When 1T-niobium ditelluride (P-3m1) is calculated with optB88-vdW (remark: doubtful: it includes the strain energy of another functional's geometry), the energy of formation is -0.42 eV per atom.
When cubic Er6 In2 N1 (Fm-3m) (using the La6In2N cell parameters) is calculated with v2-sregTM (remark: doubtful), the density of states within about 0.2 eV of the Fermi level is 2.018 states/eV per atom.
We ran GGA-PBEsol on Co3Ni3Ru2 (Pmmm) and found that its density is 10.47 g/cm³, its mean distance to the nearest neighbour is 2.491 Å, its lattice constant a is 3.513 Å, its lattice constant b is 3.533 Å, its lattice constant c is 7.096 Å and its mean distance from the Ru site to its 12 nearest neighbours is 2.497 Å.
When orthorhombic Cd3 Hg2 Se4 Te1 (Imm2) is calculated with GGA-PBEsol, the energy of formation is -0.38 eV per atom.
When cubic F6 Li1 Rb2 Sb1 (Fm-3m) is calculated with HSE, the theoretical band gap is 5.45 eV.
When rhombohedral C5 N4 (R3c) (shear strain of +4.5% between the [1-100] and [11-20] directions) is calculated with r2SCAN+D3(BJ) (remark: doubtful), the hole mass (harmonic mean over directions) is 2.706 m_e.
When monoclinic Cl2 Cr1 H4 O2 (C2/m) (120° spiral spin structure) is calculated with LDA, the largest spin moment on one atom is 3.627 μB and the energy relative to the parallel start is -23.77 meV per Cr atom.
We ran r²SCAN on rhombohedral Co6 W7 (R-3m) (+1.2% isotropic strain within the (10-10) plane) and found that its volume is 13.2 Å³ per atom.
When orthorhombic Ag1 Hg2 Sb1 (Amm2) is calculated with PET-MAD-S 1.6 (machine-learned potential) (remark: doubtful; without LO-TO splitting), the top optical phonon is 170 cm⁻¹.
When tetragonal C1 Sc2 Sn1 Y1 (P4/mmm) is calculated with r²SCAN, the density of states within about 0.2 eV of the Fermi level is 0.479 states/eV per atom, the shear modulus (Hill average) is 78.69 GPa, the Young's modulus (Hill average) is 186.7 GPa, the elastic constant C11 is 216.0 GPa, the elastic constant C12 is 52.76 GPa and the elastic constant C13 is 35.66 GPa.
We ran WC on Sc2Hf3Fe (P63/mmc) and found that its density of states within about 0.4 eV of the Fermi level is 1.456 states/eV per atom.
We ran r²SCAN on In2Al5As4Bi3 (R3m) and found that its volume is 28.2 Å³ per atom.
We ran GGA-PBEsol on tetragonal La3 Rh1 Te2 (I4/mmm) and found that its density of states within about 0.2 eV of the Fermi level is 0.843 states/eV per atom, its shear modulus (Hill average) is 26.07 GPa, its Young's modulus (Hill average) is 68.01 GPa, its elastic constant C11 is 80.48 GPa, its elastic constant C12 is 58.79 GPa and its elastic constant C13 is 28.14 GPa.
We ran r²SCAN on rhombohedral Cu2 La1 Lu1 O6 (R32) and found that its lattice constant a is 5.449 Å, its lattice constant c is 12.84 Å, its density is 8.101 g/cm³, its mean distance to the nearest neighbour is 2.018 Å, its shortest distance from Cu to its first shell of neighbours is 1.935 Å and its longest distance from Cu to its first shell of neighbours is 1.965 Å.
We ran rVV10 on hexagonal Re1 S2 Se2 V1 (P-6m2) and found that its energy of formation is -0.54 eV per atom.
When monoclinic CaV2O6 (calcium metavanadate) (C2/m) is calculated with GGA-PBEsol, the volume is 12.1 Å³ per atom.
When orthorhombic C1 Ge1 Si1 (Ima2) (1.5 GPa) is calculated with LDA, the density of states within about 0.2 eV of the Fermi level is 0.391 states/eV per atom.
We ran r²SCAN on CrAg5 (C2/m) and found that its theoretical band gap is 0.00 eV.
When tetragonal Cr2 Mg1 O8 Sr1 (I-4m2) is calculated with GGA-PBEsol, the lowest optical phonon at the zone centre (negative if imaginary) is -111.2 cm⁻¹.
We ran HSE on RbPrO2 (R-3m) and found that its net moment is 0.50 μB per atom.
We ran GGA-PBEsol on MnCo3Ga2 (P-3m1) (at 6 GPa) and found that its density of states within about 0.4 eV of the Fermi level is 0.636 states/eV per atom, its spin polarisation near the Fermi level is 44.36 % and its largest spin moment on one atom is 2.642 μB.
When hexagonal Ag2 P1 Sb1 Sr2 (P-6m2) is calculated with MACE-MPA-0 (machine-learned potential), the elastic constant C44 is 27.61 GPa, the Poisson's ratio (Hill average) is 0.265, the longitudinal speed of sound in a polycrystal is 3.804 km/s, the transverse speed of sound in a polycrystal is 2.151 km/s and the elastic Debye temperature is 239.8 K.
We ran GGA-PBEsol on orthorhombic Co2 Cr1 Mn1 Zr2 (Cmcm) (+3% isotropic strain within the (100) plane) (remark: doubtful) and found that its longest distance from Cr to its first shell of neighbours is 2.489 Å and its strain normal to the (100) plane is -1.912 %.
Experimentally, Ti3Al (P63/mmc) has a formation enthalpy of -100.4 kJ/mol (300 K). We ran PET-OMat-S (machine-learned potential) on cubic Ti3Al (trititanium aluminide) (Pm-3n) and found that its energy of formation is -0.23 eV per atom.
When orthorhombic Ag2 Ni2 Sn3 (Amm2) is calculated with r²SCAN (remark: doubtful: it includes the strain energy of another functional's geometry), the energy of formation is 0.17 eV per atom.
We ran GGA-PBEsol on rhombohedral Cr1 Ni3 Te4 (R3m) (parallel spin configuration) and found that its density of states within about 0.4 eV of the Fermi level is 0.757 states/eV per atom, its spin polarisation near the Fermi level is -13.29 % and its largest spin moment on one atom is 1.097 μB.
We ran GGA-PBEsol on Mg2Pb3S3Se2 (Imm2) (+2% biaxial strain in the (001) plane, other dimensions held) and found that its hole mass (harmonic mean over directions) is 0.267 m_e, its energy relative to the unstrained cell is 7.590 meV/atom and its mean in-plane stress, positive in tension is 2.511 GPa.
We ran GGA-PBEsol on hexagonal Cl1 Hg2 N1 (P63/mmc) and found that its energy of formation is 0.09 eV per atom.
We ran PET-OMat-S (machine-learned potential) on orthorhombic Cu2 Se2 Si1 Te1 (Imm2) and found that its lowest optical phonon at the zone centre (negative if imaginary) is 53.79 cm⁻¹.
We ran r2SCAN-L on cubic Ba4 N2 S1 (Fd-3m) and found that its theoretical band gap is 0.78 eV.
We ran OFR2 on trigonal Ba3 Fe2 Nb1 S9 (P-3m1) (2 GPa) and found that its net moment is 0.51 μB per atom.
As measured, NbB (Cmcm) at ambient pressure has a volume of 11.39 Å³/atom (diffraction). We ran CHGNet 0.3.0 (machine-learned potential) on tetragonal NbB (niobium monoboride) (I41/amd) (10 GPa) and found that its volume is 11.1 Å³ per atom.